Calculated properties

PBEsol gives the iron cobalt silicide Fe$_{3}$Co$_{4}$Si in No. 139 a bulk elastic modulus of 220 GPa.
r2SCAN+rVV10 predicts that C14 Ru$_{2}$Sc(11-20) has a work function φ of 4.22 eV.
r2SCAN+D4 predicts that Dy3NSe3 in Pnma has a shear modulus of elasticity of 34 GPa and a Young modulus of 88 GPa.
r2SCAN predicts that the Zr-Ru-Pd compound Zr$_{4}$RuPd in No. 123 has a bulk elastic modulus of 136 GPa.
r2SCAN predicts that a (241)-oriented surface of tantalum niobium boride TaNb$_{15}$B$_{16}$ in No. 35 has a specific surface energy of 3.15 J/m².
PBEsol gives a (110)-oriented surface of titanium iridium germanide TiIrGe in No. 46 a specific surface energy of 1.81 J/m².
DD-r2SCANH with spin-orbit coupling gives NbO$_{2}$F in No. 9 a computed energy gap of 4.73 eV. In the lab, NbO2F (alloy, Pm-3m) shows a band gap of 3.2 eV.
r2SCAN gives GdB$_{2}$O$_{5}$H in No. 4 a ΔH$_{f}$ of -2.71 eV atom⁻¹.
r2SCAN+rVV10 gives the yttrium indium telluride YInTe$_{2}$ in No. 166 a crystal density of 5.73 g/cm³, a signed distance to the hull of all other phases (positive above) of 19 meV atom⁻¹ and an atomization energy per atom of 4.14 eV atom⁻¹.
HSE06 predicts that La2I3Cl3 in P-6 has a computed energy gap of 3.85 eV.
HSE06 predicts that Gd(SO4)F in P21/c has a computed energy gap of 7.40 eV.
r2SCAN gives a (110)-oriented surface of Nb-Pt compound Nb$_{3}$Pt in No. 225 a specific surface energy of 2.17 J/m².